Within PET-OMat-S+D3(BJ) (machine-learned potential), W2MoS4Se2 (space group Cm) is found to have a formation energy of -0.8 eV/atom.

Within PBEsol, a neutral Zn vacancy in spinel ZnGa2O4 (space group Fd-3m) (28-atom cell) is found to have a net spin moment of the cell of 1.999 μB and a largest spin moment on one atom of 0.362 μB.

Within PET-MAD-S 1.6 (machine-learned potential), ordered Cs0.5Rb0.5 (space group P21/m) is found to have a volume of 108 Å³/atom.

Nb2MoReS8 (space group Pmm2) was studied in GFN1-xTB (tight binding) (remark: doubtful: it relaxed to a cell whose proportions differ from the given one's by over 8%), where its density of states within about 0.4 eV of the Fermi level equals 0.649 states/eV per atom and its highest zone-centre vibration of the computed cell equals 363.5 cm⁻¹.

Within MACE-MPA-0 (machine-learned potential), ordered Hf0.75Zr0.25Al3 (space group Amm2) is found to have a volume of 17 Å³/atom.

The (100) surface of BAl2P2As (space group Imm2) (9.2 Å film) was studied in r2SCAN, where its surface energy equals 1.0 J/m2.

Within r2SCAN+D4, the V_Ca^0 defect in novgorodovaite (CaCH2O3Cl) (32-atom cell, μ_i = μ_i(pure element)) (remark: doubtful: it includes the strain energy of another functional's geometry) is found to have a formation energy of 8.7 eV.

Within PBEsol, Li2HfF6 (lithium hafnium fluoride) (space group P-31m) is found to have a lattice constant a of 4.952 Å, a lattice constant c of 4.605 Å, a density of 5.201 g/cm³, a mean distance to the nearest neighbour of 2.003 Å and a shortest distance between two atoms of 2.000 Å. Measurements on it find a = 4.969, c = 4.637 Å (Li2ZrF6 type).

Si3GeSn2(100) (space group Imm2) (H-terminated 6.1 Å slab) was studied in LDA (remark: doubtful: it includes the strain energy of another functional's geometry), where its surface energy relative to the bulk and H2 molecules equals 0.042 J/m².

The V_Sn^0 defect (site 2 of 2) in SnSSe (space group R3m) (periodic cell with 24 atoms) was studied in LDA (remark: doubtful: the moment doesn't fit the electron count, so bands are partly filled on this k-mesh), where its net spin moment of the cell equals 2.233 μB and its largest spin moment on one atom equals 0.371 μB.

Within PBEsol, Pt3Au (space group Pm-3m) (remark: doubtful: it includes the strain energy of another functional's geometry) is found to have a formation energy of 0.1 eV/atom.

A sheet of HfZrTaS6 (space group Cm) (2 layers) was studied in PBE+D3(BJ), where its mean distance to the nearest neighbour equals 2.500 Å, its height between the outermost atoms equals 8.806 Å and its mean spacing of the layers equals 5.776 Å.

A sheet of ordered GaTe0.5Se0.5 (space group Cm) (thickness of 2 layers) was studied in LDA, where its theoretical smallest direct gap equals 1.204 eV. Experimentally, GaTe0.5Se0.5 (alloy, monoclinic, C2/m) has a band gap of 1.8 eV (nanostructure, photoluminescence).

The Ga_Al^0 defect (site 1 of 2) in ordered Ga0.4Al0.6P (space group Imm2) (30-atom cell, μ_i = μ_i(pure element)) was studied in SCAN (remark: doubtful: it includes the strain energy of another functional's geometry), where its formation energy equals 0.6 eV.

Na3BSe2S (space group Cc) was studied in r2SCAN, where its formation energy equals -1.0 eV/atom.

A sheet of 2H graphite (C) (thickness of 5 layers) was studied in rev-vdW-DF2, where its mean distance to the nearest neighbour equals 1.423 Å, its height between the outermost atoms equals 13.34 Å and its mean spacing of the layers equals 3.336 Å.